| Crystal | Space group | Case | experiment | Theory | Remark | Result |
|---|---|---|---|---|---|---|
| Li3AuH4O4 | Cm, no. 8 | free-standing 2D crystal, 1 layer thick | - | MACE-MPA-0+D3(BJ) (machine-learned potential) | - | formation energy per atom -1.29 eV atom⁻¹ |
| In2GaAl3P6 | Cm | - | - | GFN1-xTB (tight binding) | - | modulus of rigidity (Hill average) 32.81 GPa; Young's modulus (Voigt–Reuss–Hill average) 85.08 GPa; Γ-point frequency of the computational cell's topmost phonon branch 376.1 cm-1; mixing enthalpy with respect to R3m GaAlP2 and R3m InAlP2 -36.34 meV per atom; Poisson's ratio (Hill) 0.297; Vickers hardness H_V from an empirical formula 4.954 GPa |
| rock-salt chromium nitride | Fm-3m, no. 225 | (110)-oriented surface, 7.2 Å thick | - | DFT (PBE) | not the ground state; doubtful: it includes the strain energy of another functional's geometry | surface energy γ 1.26 J/m^2 |
| α-molybdenum trioxide | Pnma, no. 62 | free-standing 2D crystal, 1 layer thick | MoO3 (Pnma): electron affinity = 6.4 eV | DFT (r2SCAN) | - | electron affinity (EA) 6.90 eV |
| LiAgTaNbTe6 | Cm, no. 8 | - | - | r2SCAN+SOC | - | density of states within about 0.4 eV of the Fermi energy 0.209 states/eV per atom |
| TiVO4 | Cmmm, no. 65 | point defect Va_O× (next to 2 Ti and 1 V), 24 atoms per supercell, pure elements as reference | - | DFT (PBE) | - | defect formation enthalpy ΔH_f 3.82 eV |
| Hf3CN2 | P-3m1, no. 164 | (10-10)-oriented surface, 8.4 Å thick | - | DFT (PBEsol) | - | density of states within about 0.2 eV of the Fermi energy 0.343 states/eV per atom |
| WMoSi4 | C2/m | (100) surface, 15.7 Å film | - | DFT (PBEsol) | - | density of states within about 0.2 eV of the Fermi energy 0.324 states/eV per atom |
| Ga2AsSb | P3m1, no. 156 | (11-20)-oriented surface, 4.2 Å thick | - | vdW-DF2 | doubtful: it includes the strain energy of another functional's geometry | surface energy γ 0.30 J/m^2 |
| SiC | P-6m2 | sheet, 1 layer | - | DFT (LDA) | doubtful: it includes the strain energy of another functional's geometry | formation energy per atom 0.37 eV atom⁻¹ |
| cadmium sulfide | P63/mmc, no. 194 | (11-20)-oriented surface, 3.8 Å thick | - | DFT (PBE) | - | surface energy γ 0.11 J/m^2 |
| CsCl-type CsH | Pm-3m | (110) surface, 8.2 Å film | - | HSEsol | - | ionization potential 3.45 eV |
| ZrN | P63/mmc | - | ZrN (Fm-3m): formation enthalpy = -87 kcal/mol (298 K) | DFT (r2SCAN) | doubtful: it includes the strain energy of another functional's geometry | formation energy per atom -1.94 eV atom⁻¹ |
| ZrSSe | - | point defect Va_Se× (site 2 of 3) in a sheet, 24-atom host supercell | - | hybrid DFT (HSE06) | doubtful: the k-mesh, or the interpolation on it, may be too coarse | calculated widest DOS gap near the Fermi level E_F 1.560 eV; calculated energy gap between occupied and unoccupied states 0.357 eV; M_tot per cell 0.000 Bohr magnetons; largest single-site spin moment (m_max) 0.000 Bohr magnetons |
| CdZnTe2 | P3m1, no. 156 | (11-20)-oriented surface, 4.4 Å thick | - | HSE06@PBE | - | calculated E_g 3.19 eV |
| alpha-magnesium chloride | R-3m, no. 166 | free-standing 2D crystal, 1 layer thick | - | DFT (LDA) | - | electron affinity (EA) 2.58 eV |
| CrB-type SrSi | Cmcm | - | formation enthalpy = -103.4 kJ/mol (powder, 298 K, Knudsen effusion mass spectrometry and weight loss) | DFT (PBEsol) | doubtful: it includes the strain energy of another functional's geometry | formation energy per atom -0.51 eV atom⁻¹ |
| face-centered cubic palladium | - | (110)-oriented surface, 4.1 Å thick | Pd (fcc, Fm-3m): mean surface energy = 2.1 J/m² | DFT (PBE) | doubtful: it includes the strain energy of another functional's geometry | surface energy γ 1.60 J/m^2 |
| Li2TaNbO6 | R-3, no. 148 | - | - | WC | - | effective mass of electrons 0.59 m_e |
| GaAlSb2 | R3m, no. 160 | - | - | DFT (PBE) | - | atomic volume 30.1 Å³ per atom |
| HfZrSe2Te2 | Pm | - | - | PET-MAD-S 1.6 (machine-learned potential) | doubtful: it includes the strain energy of another functional's geometry | formation energy per atom -1.28 eV atom⁻¹ |
| Al2In3P3Sb2 | Cm, no. 8 | - | - | DFT (r2SCAN) | - | atomic volume 26.9 Å³ per atom |
| In2PSb | R3m, no. 160 | (11-20)-oriented surface, 4.4 Å thick | - | RPBE | - | ionization potential 4.84 eV |
| rock-salt NaCl | Fm-3m | (110) surface, 4.0 Å film | - | DFT (PBE) | - | average nearest-neighbor distance ⟨d_NN⟩ 2.653 Å; extent of the slab's atomic coordinates along the surface normal 2.086 Å; shortest nearest-neighbor distance 2.653 Å |
| In2Ga2AlP5 | R3m, no. 160 | - | - | DFT (PBE) | - | lattice parameter a 4.015 Å; c lattice constant 49.40 Å; density 3.980 g cm⁻³; average nearest-neighbor distance ⟨d_NN⟩ 2.428 Å; shortest nearest-neighbor distance 2.367 Å |
| ScHO2 | Cmc21, no. 36 | free-standing 2D crystal, 1 layer thick | - | rev-vdW-DF2 | - | ionization potential 5.35 eV |
| W4SSe7 | P3m1, no. 156 | point defect S_Se× (site 6 of 7), 36 atoms per supercell, pure elements as reference | - | PBE+D3(BJ) | - | defect formation enthalpy ΔH_f -0.59 eV |
| MoReSn2S8 | P3m1, no. 156 | point defect Va_Sn× (site 1 of 2), 36 atoms per supercell, pure elements as reference | - | PET-OMAD-S (machine-learned potential) | doubtful: it includes the strain energy of another functional's geometry | defect formation enthalpy ΔH_f 3.65 eV |
| ZrCuSiAs | P4/nmm, no. 129 | point defect P_As, sublattice concentration 1/8 | - | DFT (PBE) | - | density of states within about 0.4 eV of the Fermi energy 0.196 states/eV per atom |
| quartz-type germanium dioxide | - | (0001)-oriented surface, 5.8 Å thick | - | hybrid DFT (HSE06) | - | ionization potential 9.37 eV |
| BST50 | Cm, no. 8 | - | Ba0.5Sr0.5TiO3 (alloy, Pm-3m): optical gap = 3.96 eV (film) | hybrid DFT (HSE06) | - | calculated widest DOS gap near the Fermi level E_F 3.605 eV; calculated energy gap between occupied and unoccupied states 3.605 eV |
| CoNiGeSi | Pmn21, no. 31 | - | - | DFT (PBE) | doubtful: it includes the strain energy of another functional's geometry | formation energy per atom -0.32 eV atom⁻¹ |